* Sr2VO(AsO4)2 (Cc, monoclinic): HSE06 computed least direct gap 3.44 eV, density 4.71 g/cm³, energy above competing phases -11 meV/atom
* rutile MgF2: HSE06 computed least direct gap 9.47 eV; vs lab value: band gap 12.4 eV (reflectance)